First-principles data

Q: What does a hybrid's calculation of manganese's light (HSE06 ΔSCF on r2SCAN+U's structure, scaled to measurement) give for orthorhombic Zn3As2O6 [Pbam]?
A: The E_em(Mn²⁺) is 2.27 eV.